DFT results

Q: What does PBE+U give for Mg₂CdZnO₄ (space group P3m1, No. 156) (pressurized to 1.5 GPa) (remark: doubtful)?
A: The average high-frequency dielectric constant is 4.099.

Q: What does WC give for InGaAl₂N₄ (space group P-42m, No. 111) ((001) plane strained biaxially by +1%)?
A: The theoretical VBM–CBM gap is 1.86 eV.

Q: What does PBEsol give for Sc₄AlGaN₆ (space group P4/nmm, No. 129) ((100) plane strained biaxially by -0.75%)?
A: The volume per atom is 10.4 Å³/atom.

Task: estimate the PBE result for HfCrN₂ (space group P4/mmm, No. 123).
Answer: DOS within ~0.2 eV of E_F 0.350 states/eV per atom, average v_F 5.737 10⁵ m/s, spin polarization near the Fermi level 23.07 % and largest atomic spin magnetic moment 2.741 Bohr magnetons

Task: estimate the PBE result for K₂AuInI₆ (space group P4/mmm, No. 123) (pressurized to 2 GPa).
Answer: volume per atom 38.9 Å³/atom

Measurements on LiCl (Fm-3m) at ambient pressure find a band gap of 9.4 eV.
Q: What does PBE0 give for B1 LiCl (pressurized to 3 GPa)?
A: The theoretical minimum vertical band gap is 9.027 eV.

Task: estimate the PBE result for Ta₂N₂PCl (space group Pc, No. 7).
Answer: enthalpy of formation -0.70 eV per atom

Experiment gives GaP (F-43m) a Poisson's ratio of 0.31 (single crystal), a Knoop hardness of 9.45 GPa (25 g load, varies by ±1550 MPa with indenter orientation), a longitudinal speed of sound of 6.32 km/s (298 K), a transverse speed of sound of 3.75 km/s and a Debye temperature of 450 K (zincblende, 0 K).
Task: estimate the PBE+D3(BJ) result for GaP.
Answer: polycrystalline Poisson's ratio ν (Hill average) 0.238, empirically estimated Vickers hardness 7.992 GPa, isotropic aggregate V_P 6.092 km s⁻¹, shear sound speed (polycrystalline) 3.574 km s⁻¹ and Debye characteristic temperature from elastic data 433.3 K

Q: What does PET-OMat-S (machine-learned potential) give for BaMgTa₂N₄ (space group I-4m2, No. 119) (remark: without LO-TO splitting)?
A: The ω_max(Γ) is 642 cm-1.

Task: estimate the Stillinger-Weber (force field) result for CdHgSSe (space group P3m1).
Answer: minimum optical phonon frequency ω_min at the Γ point (imaginary modes negative) 64.79 cm-1

Task: estimate the rev-vdW-DF2 result for TaMo₃S₅Se₃ (space group P3m1, No. 156) ((0001) plane strained biaxially by +3%).
Answer: total magnetic moment per atom 0.03 μB/atom

Task: estimate the PBEsol result for a two-dimensional structure of SnBiSbTe₄.
Answer: E_vac − E_CBM 4.37 eV